Within HSE06@PBE, hexagonal InGaTe2 in P-6m2 is found to have a calculated smallest direct gap of 0.748 eV.
Experiment gives GeO2 (rutile, P42/mnm) a band gap of 4.6 eV (single crystal, spectroscopic ellipsometry). Within GGA-PBE, GeO2 in I41/amd is found to have a calculated smallest direct gap of 2.372 eV.
monoclinic Sn2Ge3SeTe4 in Cm was studied in HSE06@PBE, where its calculated smallest direct gap equals 0.517 eV.
As measured, ZnSnO3 (R-3) has an optical gap of 3.7 eV (at an unstated temperature, by optical absorption). Within PBE0@PBE, ZnSnO3 in Ibam is found to have a calculated smallest direct gap of 3.869 eV.
As measured, Ga3AlN4 (alloy, P63mc) has a band gap of 3.95 eV (film, 106 nm, 300 K, spectroscopic ellipsometry). monoclinic Ga3AlN4 in Pm (-1% biaxial strain parallel to (001)) was studied in HSE06@PBE, where its calculated smallest direct gap equals 3.834 eV.
Experiment gives KI (B1 (NaCl-type), Fm-3m) at ambient pressure a band gap of 6.2 eV. Within HSE06@PBE, B1 KI (at 8 gigapascals) is found to have a calculated smallest direct gap of 5.739 eV.
tetragonal BaSrZr2O6 in P4/mmm was studied in optB88-vdW, where its calculated smallest direct gap equals 3.589 eV.
Within PBE+D2, rhombohedral LiSbS2 in R-3m is found to have a calculated smallest direct gap of 0.985 eV.
Experimentally, GaN (P63mc) has a band gap of 3.42 eV (wurtzite, 300 K). Within HSE06@PBE, wurtzite GaN in P63mc is found to have a calculated smallest direct gap of 2.940 eV.
Within r²SCAN, monoclinic Hg4SnGeSe8 in C2 is found to have a calculated smallest direct gap of 0.698 eV.
A sheet of WMoO6 (+4.5% biaxial strain in its plane) was studied in HSE06@PBE, where its calculated smallest direct gap equals 4.672 eV.
In experiments on SiC (cubic, F-43m), the smallest direct gap is 6.0 eV (300 K). Within HSE06@PBE, 8H-SiC in P6_3mc (initialized in form 1 of P63mc) is found to have a calculated smallest direct gap of 3.905 eV.